LuAuSn in P6₃mc, #186 | rev-vdW-DF2 | V/N 23 Å³/atom [experimental value: LuAuSn (F-43m): volume 23.58 Å³/atom (diffraction)]